thorium(IV) chloride (ThCl₄) (I4₁/a, #88), (100) slab, 12.9 Å thick layer by HISS => computed band-gap energy 6.23 eV
Hf2S3Se (Pm), sheet, 4 layers by HSE06+D3 => computed band-gap energy 1.57 eV
La₃Zn₂Al, thin film exposing the (110) face, thickness of about 13 Å, with substitution of the outermost Al by In by GGA-PBEsol => computed band-gap energy 0.00 eV
CdZn4Se4Te (R3m) by HISS+SOC => computed band-gap energy 0.64 eV
Li₂BrI (Cm, #8), (010) slab, 6.5 Å thick layer by HSE => computed band-gap energy 5.48 eV
Ti2Cu3Al (Cmmm) by PBEsol+DMFT => computed band-gap energy 0.00 eV
Ta₂MoPd (P4/mmm, #123), (110) slab, 11.4 Å thick layer by HSE => computed band-gap energy 0.00 eV
CaTi₂N₃ (Immm, #71), (010) slab, 6.2 Å thick layer by mBEEF => computed band-gap energy 0.00 eV
Heusler ScPd₂Sn by r²SCAN => computed band-gap energy 0.00 eV; vs observed: band gap = 0 eV (BiF3 type, a metal, no gap)
ZrPtSe₄ (C2/m, #12), ultrathin sheet, 2L by HSE06+D3 => computed band-gap energy 1.22 eV
AlB2-type vanadium diboride by HSE => computed band-gap energy 0.00 eV; vs observed: band gap = 0 eV (a metal, no gap)
BaCrP₂O₇ (P1̄, #2) by GW (G0W0 from r²SCAN) => computed band-gap energy 5.39 eV
BaPdInSn2 (I4mm), (100) surface, 7.3 Å film by HSE => computed band-gap energy 0.00 eV
gallium sesquisulfide (Ga₂S₃) (Cm, #8), (010) slab, 5.5 Å thick layer by HSE => computed band-gap energy 2.28 eV; vs observed: bulk Ga2S3 (monoclinic, Cc): band gap = 3.05 eV (single crystal, 300 K, thermoreflectance)
MgZnO₂ (Pna2₁, #33) by HSE => computed band-gap energy 3.88 eV; vs observed: Mg0.5Zn0.5O (alloy): band gap = 4.5 eV (film, metastable solid solution)
Ca₃Ni₂Ga₄ (C2/m, #12) by LDA => computed band-gap energy 0.00 eV
FeIr₂Ni₈ (C2/m, #12) by HSE => computed band-gap energy 0.00 eV
Hf₃PtAl₃Ge₂ (P6̄2m, #189), (101̄0) slab, 11.7 Å thick layer by HSE12s => computed band-gap energy 0.00 eV
Mn₃Ga₂Al₂ (C2/m, #12), (100) slab, 8.1 Å thick layer by LDA => computed band-gap energy 0.00 eV
Nb₄GeSe₈ (F4̄3m, #216), (001) slab, 10.4 Å thick layer by GGA-PBEsol => computed band-gap energy 0.00 eV
Pt₂Ni₃GeSi₃ (Amm2, #38) by GGA-PBEsol => computed band-gap energy 0.00 eV
BaFeNiP₂O₈ (R3, #146) by HSE (remark: doubtful: the run may have ended in a false, metastable or unconverged electronic or spin state) => computed band-gap energy 0.00 eV
Ag₂PdF₄, thin film exposing the (010) face, ca. 9 Å thick, in the ordered crystal's own setting, outermost F sites occupied by H by LDA => computed band-gap energy 0.67 eV
Pd₃AuCu (C2/c, #15), (001) slab, 6.7 Å thick layer by r²SCAN => computed band-gap energy 0.00 eV
SrCaGe (P4/nmm, #129), (100) slab, 12.2 Å thick layer by HSE => computed band-gap energy 0.37 eV
AsP₃ (Cm, #8), ultrathin sheet, 4L by r²SCAN+rVV10 => computed band-gap energy 0.42 eV
LiLa₂TaO₆ (R3̄, #148) by HSE => computed band-gap energy 5.67 eV
Cr₁₂Co₃Ru (Fm3̄, #202) by GGA-PBEsol => computed band-gap energy 0.00 eV
TaSn2 (P6422), (0001) surface, 9.8 Å film by r²SCAN+SOC => computed band-gap energy 0.00 eV
Pt₄Cu₅ (I4/mmm, #139), (001) slab, 5.7 Å thick layer by r²SCAN => computed band-gap energy 0.00 eV
UTcC₂ (Pnma, #62), (001) slab, 5.5 Å thick layer by r²SCAN => computed band-gap energy 0.00 eV
Zr₂Ti₃Ni₂ (C2/m, #12), (010) slab, 9.7 Å thick layer by HSE => computed band-gap energy 0.00 eV